Calculated properties

PBE predicts that tetragonal ZrTiO4 (I-4m2) (under biaxial strain of -1% in the (001) plane) has a volume of 13.1 Å³ per atom.
PBEsol gives cubic PbZr3O4H6 (Fm-3m) (12 GPa) a volume of 9.8 Å³ per atom.
revTPSS predicts that tetragonal YBi2O4Cl (P4/mmm) (+2.25% strain along [001], no Poisson relaxation) has a hole mass (harmonic mean over directions) of 0.963 m_e, an energy relative to the unstrained cell of 1.909 meV/atom and a uniaxial stress, positive in tension of 1.840 GPa.
SevenNet-0 (machine-learned potential) predicts that monoclinic SnSi3O8 (C2) has a lowest optical phonon at the zone centre (negative if imaginary) of 67.11 cm⁻¹.
r²SCAN predicts that monoclinic Co2PtCu (Cm) has a density of states within about 0.2 eV of the Fermi level of 0.734 states/eV per atom, a mean Fermi velocity of 3.329 10⁵ m/s, a spin polarisation near the Fermi level of -59.60 % and a largest spin moment on one atom of 2.034 μB.
r²SCAN gives orthorhombic Ba2TiSnO6 (Amm2) (under uniaxial strain of -2% in the [001] direction) a computed smallest direct gap of 3.210 eV.
PBE predicts that orthorhombic W2MoO9 (Cmmm) has a lattice constant a of 7.460 Å, a lattice constant b of 12.89 Å, a lattice constant c of 3.829 Å, a density of 5.480 g/cm³, a mean distance to the nearest neighbour of 1.915 Å and a shortest distance from Mo to its first shell of neighbours of 1.912 Å.
PBEsol predicts that a sheet of Bi2S3 (-1% biaxial strain in its plane) has a mean electron mass of 0.15 electron masses.
PBE+U predicts that monoclinic RbK2MnO3 (C2/m) has a lattice constant a of 7.228 Å, a lattice constant b of 11.18 Å, a lattice constant c of 6.921 Å and a β of the conventional cell of 101.5 °.
PBE gives rhombohedral La2FeScO6 (R-3) (under uniaxial strain of +1.5% in the [0001] direction) (remark: doubtful: the run may have ended in a false, metastable or unconverged electronic or spin state) a mean transverse strain of -0.430 %.
PBEsol predicts that Zn2SnGeO6 (R3) (+1.5% biaxial strain in the (10-10) plane, other dimensions held) has a mean electron mass of 0.19 electron masses.
PBE gives berlinite AlPO4 a mean electron mass of 0.52 electron masses.
GW (G₀W₀@PBE) predicts that monoclinic Li6NBr3 (C2/m) has a computed smallest direct gap of 3.894 eV.
PBEsol predicts that Cu3Hg3P4 (P-43m) has a density of 8.128 g/cm³, a mean distance to the nearest neighbour of 2.493 Å, a lattice constant a of 5.720 Å and a mean distance from the Hg site to its 8 nearest neighbours of 2.862 Å.
HSE06@PBE gives monoclinic Sn2Pt2S7Se (Cm) a computed band gap of 1.62 eV.
SevenNet-0 (machine-learned potential) gives AgCuSn2 (P-3m1) an elastic constant C44 of 16.97 GPa, a Poisson's ratio (Hill average) of 0.417, a longitudinal speed of sound in a polycrystal of 3.155 km/s, a transverse speed of sound in a polycrystal of 1.190 km/s and an elastic Debye temperature of 144.3 K.
When LaLuO3 (Pnma) is measured, the optical gap is 5.6 eV (at an unstated temperature, on a single crystal). PBE+D3(BJ) predicts that LaLuO3 (P3m1) (-1.6% uniaxial strain along [0001]) has a computed smallest direct gap of 4.314 eV.
GFN1-xTB (tight binding) predicts that trigonal InGaAlP3 (P3m1) (under uniaxial strain of -0.75% in the [1-100] direction) has a volume of 23.0 Å³ per atom.
PBEsol predicts that monoclinic Cs3BrI2 (C2/m) has a shortest distance from Br to its first shell of neighbours of 3.715 Å and a longest distance from Br to its first shell of neighbours of 3.827 Å.
LDA predicts that trigonal HfSSe (P-3m1) has a computed smallest direct gap of 0.920 eV.
PBE gives a sheet of AuCl (+0.5% biaxial strain in its plane) a hole mass (harmonic mean over directions) of 0.561 m_e.
PBE predicts that L12 Fe3Ni (Pm-3m) has a density of states within about 0.2 eV of the Fermi level of 1.211 states/eV per atom, a spin polarisation near the Fermi level of -60.10 % and a largest spin moment on one atom of 2.556 μB.
PBEsol gives tetragonal PbTiO3 (P4mm) (-0.75% uniaxial strain along [001]) a computed band gap of 1.91 eV.
PBE gives rhombohedral Ag3AsSe3 (R3c) a computed smallest direct gap of 1.234 eV.
PET-MAD-S 1.6 (machine-learned potential) gives GeSb2Te4 (I-4m2) a volume of 31.8 Å³ per atom.
PET-MAD-S 1.6 (machine-learned potential) predicts that monoclinic Sc3InB2N6 (C2) (remark: without LO-TO splitting) has a top optical phonon of 938 cm⁻¹.
PBE gives rhombohedral Si2CGe (R3m) (+1.5% strain along [11-20], no Poisson relaxation) a density of states within about 0.2 eV of the Fermi level of 0.210 states/eV per atom, an energy relative to the unstrained cell of 0.999 meV/atom and a uniaxial stress, positive in tension of 1.752 GPa.
r²SCAN gives rhombohedral BiFeO3 (remark: doubtful) a shortest distance from Bi to its first shell of neighbours of 2.287 Å and a longest distance from Bi to its first shell of neighbours of 2.495 Å.
PBEsol gives 1T-TiSe2 a density of states within about 0.2 eV of the Fermi level of 0.319 states/eV per atom and a mean Fermi velocity of 4.263 10⁵ m/s.
PBE predicts that LaZnTl (P63/mmc) has a density of states within about 0.2 eV of the Fermi level of 0.702 states/eV per atom.
r²SCAN+rVV10 predicts that orthorhombic SrSc2HfO6 (Imm2) (under biaxial strain of +1.5% in the (001) plane) has a mean electron mass of 1.43 electron masses.
Measurements on unstrained WS2 (2H, P63/mmc) find a band gap of 1.35 eV (bulk). GW (G₀W₀@LDA) gives hexagonal WS2 (P63/mmc) (under biaxial strain of -2% in the (0001) plane) a computed band gap of 1.30 eV.